Calculated properties

| formula | space group | theory | least direct gap by evGW0 [eV] | lab value |
|---|---|---|---|---|
| Sn₂GeO₆ | P4₂/mnm | evGW0 from r2SCAN | 3.71 | - |
| K2CuVSe4 | Fddd | evGW0 from r2SCAN | 2.40 | - |
| Li₂GeO₃ (lithium metagermanate) | C2/c | evGW0 from r2SCAN | 8.13 | Li2GeO3 (Cmc21): optical gap = 6.0 eV |
| cubic K₂Sn₂O₃ | - | evGW0 from r2SCAN | 2.80 | - |
| W₃SeS₅ | Cc | evGW0 from r2SCAN | 1.78 | - |
| Mg₃SiO | C2/c | evGW0 from r2SCAN | 1.57 | - |
| VAsO₄ | P2₁3 | evGW0 from r2SCAN | 5.57 | - |
| Ag2CdSnS4 | I-4 | evGW0 from r2SCAN | 1.64 | - |
| BiAlS₃ | Cm | evGW0 from r2SCAN | 3.40 | - |
| HgZn₁₁Ga₄S₁₆Cl₄ | P4̄ | evGW0 from r2SCAN | 3.56 | - |
| Si₆C₆H₇ | Cm | evGW0 from r2SCAN | 4.28 | - |
| OsInGa | Fdd2 | evGW0 from r2SCAN | 1.05 | - |
| YAuO₂ | R3̄m | evGW0 from r2SCAN | 4.40 | - |
| CsAl₃Sb₂Te₂ | I4̄m2 | evGW0 from r2SCAN | 2.38 | - |
| BeSc₂S₄ | Pnma | evGW0 from r2SCAN | 3.69 | - |
| anti-CdCl2-type cesium oxide | R3̄m | evGW0 from r2SCAN | 3.42 | smallest direct gap = 2.2 eV (powder, 4.2 K, optical absorption) |
| Mg18GeSe6S13 | P1 | evGW0 from r2SCAN | 3.97 | - |
| ordered In₀.₅Al₀.₅P | I4̄2d | evGW0 from r2SCAN | 2.64 | In0.5Al0.5P (alloy, F-43m): smallest direct gap = 2.61 eV (film, 6e+17 carriers per cm³, p-type cladding layer in laser structure, photoreflectance) |
| AgZn₂GaS₄ | I4̄2m | evGW0 from r2SCAN | 3.05 | - |
| ordered RuSe₁.₅S₀.₅ | P2₁ | evGW0 from r2SCAN | 1.09 | - |
| LaScS₃ | Pnma | evGW0 from r2SCAN | 3.79 | - |
| chalcopyrite silver indium telluride | - | evGW0 from r2SCAN | 1.05 | smallest direct gap = 1.12 eV (300 K, absorption) |
| ZrSn₃O₈ | Pmn2₁ | evGW0 from r2SCAN | 3.80 | - |
| ordered MgSe₀.₅S₁.₅ | P2₁ | evGW0 from r2SCAN | 4.28 | - |
| ZnZrSe₃ | P3̄m1 | evGW0 from r2SCAN | 2.36 | - |
| Ge₃I₄Br₂ | P3̄m1 | evGW0 from r2SCAN | 2.83 | - |
| SrCa₂Al₆C₆ | P3̄1m | evGW0 from r2SCAN | 2.08 | - |
| CsAlTe₂ | I4̄2d | evGW0 from r2SCAN | 3.83 | - |
| Mg2SeS | Pmmn | evGW0 from r2SCAN | 4.66 | - |
| Ba₂GaTaO₆ | Fm3̄m | evGW0 from r2SCAN | 6.22 | - |
| PbO₂ (lead dioxide) | I4/m | evGW0 from r2SCAN | 1.78 | - |
| NiAs-type BaO | P63/mmc | evGW0 from r2SCAN | 4.40 | BaO (NaCl type, Fm-3m): smallest direct gap = 3.98 eV (single crystal, 2 K, direct gap at X point) |